CsAlTe2 (Immm) by HSE06 hybrid DFT → average volume per atom 44.0 A^3/atom
Pd5Bi (Cmme) by r2SCAN meta-GGA → average volume per atom 16.4 A^3/atom
lithium hexafluorostannate (P312) by DFT (PBEsol) → average volume per atom 11.4 A^3/atom
ordered GaTe0.25S0.75 (C2/m), 50% unlike-species pairs, P1 ordering by SevenNet-0+D3(BJ) (machine-learned potential) → average volume per atom 23.6 A^3/atom
CsCl-type cadmium monoxide, pressurized to 12 GPa by DFT-LDA → average volume per atom 10.8 A^3/atom [experimental value: CdO (Fm-3m) at ambient pressure: volume 12.94 Å³/atom (diffraction)]
CsZnBi (P4/nmm) by r2SCAN meta-GGA → average volume per atom 36.0 A^3/atom
TiWRu3Co2Ni (I212121) by DFT (PBEsol) → average volume per atom 12.6 A^3/atom
tialite (dialuminium titanium pentaoxide), uniaxial [001] strain of +2% by rigid-ion Morse (force field) (remark: doubtful: it relaxed to a cell whose proportions differ from the given one's by over 8%) → average volume per atom 10.3 A^3/atom
HfSnPt2Se8 (P2/m) by rev-vdW-DF2 → average volume per atom 23.5 A^3/atom
AgCu2PSe4 (I-42m) by r2SCAN meta-GGA → average volume per atom 21.7 A^3/atom
lanthanum monoantimonide (P4/mmm) by PET-OMat-S (machine-learned potential) → average volume per atom 31.3 A^3/atom [experimental value: LaSb (Fm-3m): volume 33.93 Å³/atom (diffraction)]
Mg2PbF6 (P-31m) by DFT (PBEsol) → average volume per atom 13.9 A^3/atom